First-principles data

tetragonal Zn2MnSrBaAs2O2 (I4mm) was studied in DFT (r2SCAN), where its enthalpy of formation equals -1.6 eV per atom. Sc5Ga3 (P63/mcm) was studied in DFT (r2SCAN), where its mean atomic volume equals 21 Å³/atom. Within HSEsol, monoclinic VZrHfTe6 (Cm) (ferromagnetic configuration) is found to have a magnetic moment per atom of 0.2 μB per atom. rhombohedral CrMgBr6 (R-3) was studied in DFT-PBEsol, where its D_calc equals 4.649 g/cm3, its ⟨d_NN⟩ equals 2.479 Å, its lattice parameter along the a axis equals 6.362 Å, its cell parameter along the c axis equals 16.99 Å and its average distance from the Br site to its 2 nearest neighbors equals 2.559 Å. orthorhombic Pd2CeCaAs2 (Pnnm) was studied in DFT-PBEsol, where its D_calc equals 7.413 g/cm3 and its ⟨d_NN⟩ equals 2.671 Å. Within DFT-PBEsol, tetragonal AlAuSc2 (P4/mmm) is found to have a mean atomic volume of 19 Å³/atom. orthorhombic Zn4Ag3CuLi (Imm2) was studied in HISS, where its electronic density of states near the Fermi level (within about 0.2 eV) equals 0.217 states/eV per atom. CCl2F2 (Fdd2) was studied in evGW@r2SCAN, where its computed electronic band gap equals 11.2 eV. Y3Sc2SiTe5 (C2/m) (+1.6% biaxial strain in the (010) plane) was studied in HSEsol+SOC, where its computed electronic band gap equals 0.0 eV. Within DD-RSH-CAM, orthorhombic HgBrI (Cmc2_1) (under 4 GPa pressure) is found to have a strong-absorption onset (α = 10 μm⁻¹) of 3.134 eV, a power reflection coefficient at 589 nm of 21.04 %, an index of refraction n for 589 nm light of 2.695, an extinction coefficient κ (λ = 589 nm) of 0.000, an index of refraction n for 193 nm light of 2.525 and an extinction coefficient κ (λ = 193 nm) of 0.920. 2H-NbS2 (P63/mmc) (+1% uniaxial strain along [11-20]) was studied in PBEsol+DMFT, where its largest persistent d-electron local moment in the paramagnet equals 0.245 Bohr magnetons, its instantaneous d-shell moment (maximum over sites) equals 1.692 Bohr magnetons and its quasiparticle mass enhancement equals 1.173. rhombohedral SnCoBr6 (R-3) was studied in PBEsol+SOC, where its largest local spin magnetic moment μ_spin equals 2.347 Bohr magnetons and its largest magnitude of the atomic orbital moment μ_L equals 0.167 Bohr magnetons. Within DFT (r2SCAN), chalcopyrite SnZnP2 (I-42d) is found to have a median ħω of optical transitions of 4.317 eV. orthorhombic Cu4AgPt3 (Pmm2) (-1% [010] uniaxial strain) was studied in EAM (force field), where its mean atomic volume equals 13 Å³/atom. rhombohedral MnO (R-3m) (-3.6% biaxial strain in (0001), no Poisson relaxation) was studied in PBEsol+U, where its largest local spin magnetic moment μ_spin equals 4.396 Bohr magnetons. When unstrained MnO (AF rB1 (rhombohedrally distorted B1), R-3m) is measured, the ordered moment is 4.45 μB (for Mn). Within TASK, Mn3WO6 (R-3) (-0.5% uniaxial strain along [11-20]) (remark: not the ground state) is found to have a largest local spin magnetic moment μ_spin of 4.594 Bohr magnetons. Experiment gives unstrained Mn3WO6 (Ni3TeO6-type, R3) an ordered moment of 4.2 μB (for Mn, 5 K, neutron powder diffraction). Within DFT-PBEsol, orthorhombic AgSbTe2 (Cmmm) is found to have a mean atomic volume of 27 Å³/atom. Measurements on AgSbTe2 (P4/mmm) find a volume of 27.91 Å³/atom (293 K, diffraction). Within GLLB-SC, monoclinic ScCl3 (P2_1/c) (under 8 GPa pressure) is found to have a direction-averaged hole mass m_h (harmonic mean) of 0.981 m₀. scheelite-type VLuO4 (-3.6% biaxial strain parallel to (110)) was studied in DFT (r2SCAN), where its cell parameter along the c axis equals 10.61 Å, its D_calc equals 7.311 g/cm3, its ⟨d_NN⟩ equals 1.816 Å, its shortest V nearest-neighbour distance equals 1.707 Å, its largest V–ligand distance in the first coordination shell equals 1.754 Å and its strain perpendicular to the (110) plane equals 3.760 %. In experiments on VLuO4 (zircon-type, I41/amd), the density is 6.266 g/cm³ (single crystal, 296 K, X-ray density, single-crystal X-ray diffraction). MoSn3S6Se2 (C2/m) was studied in DFT (r2SCAN), where its enthalpy of formation equals -0.4 eV per atom. infinite-layer SrCuO2 (P4/mmm) (at 8 GPa) was studied in PBEsol+DMFT, where its largest persistent d-electron local moment in the paramagnet equals 0.174 Bohr magnetons, its instantaneous d-shell moment (maximum over sites) equals 0.760 Bohr magnetons and its quasiparticle mass enhancement equals 1.673. Within DFT (r2SCAN), trigonal SrSiVSbO8 (P3) (remark: doubtful) is found to have a direction-averaged hole mass m_h (harmonic mean) of 3.002 m₀. Within WC, cubic CuCo7 (Fm-3m) (fixed Pd7Cu cell) is found to have a magnetic moment per atom of 1.6 μB per atom. rhombohedral Mn4V3Si (R-3m) (-1% [1-100] uniaxial strain) was studied in PBEsol+DMFT, where its largest persistent d-electron local moment in the paramagnet equals 0.307 Bohr magnetons, its instantaneous d-shell moment (maximum over sites) equals 1.895 Bohr magnetons and its quasiparticle mass enhancement equals 1.372. tetragonal Ga3NbTi4 (I4/mmm) was studied in SG4, where its enthalpy of formation equals -0.5 eV per atom. Within OFR2, chalcopyrite MgGeAs2 is found to have a computed electronic band gap of 1.0 eV. Within DFT-PBEsol, monoclinic ordered Ta0.25Nb0.75As (P2_1/m) (under 3 GPa pressure) is found to have a lattice parameter along the a axis of 7.821 Å, a unit-cell parameter b of 4.915 Å, a cell parameter along the c axis of 7.953 Å, a D_calc of 9.080 g/cm3, a ⟨d_NN⟩ of 2.505 Å and a mean first-shell distance at the As site of 2.691 Å. Within r2SCAN+rVV10, orthorhombic ordered Sn0.5Si0.5C3 (Amm2) (-2% [010] uniaxial strain) (remark: doubtful: the cells may differ in a second way, such as a distortion that only some of them made, so their differences needn't come from the stated change) is found to have an index of refraction n for 193 nm light of 1.038 and an extinction coefficient κ (λ = 193 nm) of 0.958. Within SevenNet-0 (machine-learned potential), Ni6AgCu (C2/m) is found to have a softest optical mode frequency at q = 0 (negative if unstable) of 94.29 1/cm. Ba2Ag2SnSe4S (Cm) was studied in PET-OMAD-S (machine-learned potential), where its bulk elastic modulus equals 48 GPa. Within vdW-DF3-opt2, hexagonal Mo3CrC2N2 (P-6m2) is found to have an electronic density of states near the Fermi level (within about 0.2 eV) of 0.377 states/eV per atom. Within DFT-PBEsol, RbAlSe2O8 (P-3m1) is found to have an effective mass of electrons of 0.49 m₀.